compound & symmetry & system & method & remark & result & experiment \\
\hline
Sr2CoN2O8 & C2/m & at 2 GPa & PBEsol & - & largest single-site spin moment (m$_{max}$) 0.922 μB & - \\
La$_2$MnZnAs$_2$S$_2$ & P-4m2 & (100)-plane biaxial strain: +0.5% & MVS & - & largest single-site spin moment (m$_{max}$) 4.137 μB & - \\
FeWO$_4$Cl & Pmmn & +−+− spin arrangement & rMS-RPBEl & - & largest single-site spin moment (m$_{max}$) 4.040 μB; ΔE vs. the FM-start solution -11.35 meV per Fe atom & - \\
uranium diantimonide (USb$_2$) & Pa-3 & - & LDA & - & largest single-site spin moment (m$_{max}$) 1.966 μB & USb2 (P4/nmm): ordered moment 1.9 μB (single crystal, for U, elastic neutron scattering) \\
RbCrSe$_2$ & R-3m & - & DD-PBE0 & - & largest single-site spin moment (m$_{max}$) 3.082 μB & - \\
LaNi$_2$S$_4$ & I4$_1$/a & FM state & PBEsol+U & - & largest single-site spin moment (m$_{max}$) 0.112 μB & - \\
CdMoF$_6$ & R-3 & (0001)-plane biaxial strain: -1.6% & HSE06 & doubtful: it relaxed to a cell whose proportions differ from the given one's by over 8% & largest single-site spin moment (m$_{max}$) 1.288 μB; ΔE vs. the undeformed cell 0.367 meV atom⁻¹; direction-averaged in-plane stress σ$_{ip}$ (positive for tension) -0.207 GPa & - \\
CsKMoOF$_5$ & Imm2 & (010)-plane biaxial strain: +1% & HSE06 & - & largest single-site spin moment (m$_{max}$) 0.909 μB; ΔE vs. the undeformed cell -0.157 meV atom⁻¹; direction-averaged in-plane stress σ$_{ip}$ (positive for tension) 0.138 GPa & - \\
hexagonal cesium nickel fluoride & - & FM state & r2SCAN+rVV10 & - & largest single-site spin moment (m$_{max}$) 1.730 μB & CsNiF3 (P63/mmc): ordered moment 2.26 μB (for Ni, neutron diffraction) \\
Mn$_6$FeInO$_2$ & Fm-3m & - & HSE06 & - & largest single-site spin moment (m$_{max}$) 4.078 μB & - \\
BaLaFeRuO$_6$ & P-42$_1$m & - & HSE06 & - & largest single-site spin moment (m$_{max}$) 4.200 μB & - \\
manganese(II) bromide (MnBr$_2$) & P4/nbm & - & B3LYP & - & largest single-site spin moment (m$_{max}$) 4.538 μB & MnBr2 (trigonal, P-3m1): ordered moment 5 μB (for Mn, 1.35 K) \\
cubic potassium manganese chloride & - & (111)-plane biaxial strain: -3% & PBEsol & - & largest single-site spin moment (m$_{max}$) 4.125 μB; ΔE vs. the undeformed cell 10.34 meV atom⁻¹; direction-averaged in-plane stress σ$_{ip}$ (positive for tension) -2.082 GPa & unstrained KMnCl3 (α, Pnma): ordered moment 4.6 μB (for Mn) \\
Ca$_2$LuRuO$_6$ & C2/m & - & HSE06 & - & largest single-site spin moment (m$_{max}$) 2.211 μB & - \\
CrAuSe$_4$ & P2/m & collinear up-up-down state & PBEsol & - & largest single-site spin moment (m$_{max}$) 2.723 μB; energy relative to the ferromagnetically initialized state -32.34 meV per Cr atom; average DOS within approximately ±0.4 eV of the Fermi level 0.222 states/eV per atom; spin polarisation in the vicinity of the Fermi level -10.08 % & - \\
RbCo$_3$O$_6$ & C2/m & - & HSE06 & - & largest single-site spin moment (m$_{max}$) 1.117 μB & - \\
nickel tantalate (NiTa$_2$O$_6$) & P4$_2$/mnm & - & WC & - & largest single-site spin moment (m$_{max}$) 1.550 μB & ordered moment 1.93 μB (for Ni, at 2 K, by neutron diffraction, on a powder) \\
RuLaBa$_{2}$O$_{6}$ & R$\bar{3}$ & +3% axial strain in the [0001] direction & mBJ & - & largest single-site spin moment (m$_{max}$) 2.117 μB & unstrained RuLaBa2O6 (P-1): ordered moment 1.96 μB (powder, for Ru, neutron diffraction) \\
Mg2MnTeO6 & P1 & spins up-up-down & HSE06 & - & largest single-site spin moment (m$_{max}$) 4.552 μB; relative total energy (ferromagnetic start = 0) -5.683 meV per Mn atom & - \\
MnCr$_2$SiSe$_6$ & R3 & - & HSE06 & - & largest single-site spin moment (m$_{max}$) 4.532 μB & - \\
CaMnSb2 & P4/nmm & - & HSE06 & - & largest single-site spin moment (m$_{max}$) 4.300 μB & - \\
monoclinic gadolinium oxide & - & - & PBEsol & - & largest single-site spin moment (m$_{max}$) 6.782 μB & - \\
LaVNO & P4/mmm & - & HSE06 & - & largest single-site spin moment (m$_{max}$) 2.574 μB & - \\
MgAg$_2$MnO$_4$ & P2/m & -2.25% (001) biaxial strain, out-of-plane dimension fixed & N12 & - & largest single-site spin moment (m$_{max}$) 2.617 μB; ΔE vs. the undeformed cell 12.17 meV atom⁻¹; direction-averaged in-plane stress σ$_{ip}$ (positive for tension) -7.387 GPa & - \\
CsFeO$_6$I & P312 & under 5 GPa & rMGGAC & - & largest single-site spin moment (m$_{max}$) 1.778 μB; median energy of optical excitations 6.213 eV & - \\
KCrF6 & R-3 & spins 120° spiral & HSE06 & - & largest single-site spin moment (m$_{max}$) 0.858 μB; energy relative to the ferromagnetically initialized state 0.338 meV per Cr atom & - \\
copper metavanadate (CuV$_2$O$_6$) & P-1 & uniaxial strain ε = +2% along [001] & TASK & - & largest single-site spin moment (m$_{max}$) 0.652 μB & unstrained CuV2O6 (triclinic, P-1): ordered moment 0.7 μB (for Cu, 0 K, powder neutron diffraction with NMR extrapolation) \\
VAlO$_3$ & P6$_3$/mmc & parallel (FM) spin order & r2SCAN & - & largest single-site spin moment (m$_{max}$) 1.869 μB & - \\
CsMnFeCl$_6$ & P-31c & - & r2SCAN & not the ground state & largest single-site spin moment (m$_{max}$) 4.567 μB; total energy with respect to the P312-ordered phase -0.052 meV atom⁻¹ & - \\
Na$_2$MoF$_6$ & P-31m & +1.5% (10-10) biaxial strain, out-of-plane dimension fixed & HSE06 & - & largest single-site spin moment (m$_{max}$) 1.738 μB & - \\
MoGaF$_6$ & Fm-3m & - & TASK & - & largest single-site spin moment (m$_{max}$) 2.720 μB & - \\
CuS$_2$C$_2$O$_6$F$_6$ & P-1 & - & HSE06+D3(BJ) & - & largest single-site spin moment (m$_{max}$) 0.815 μB & - \\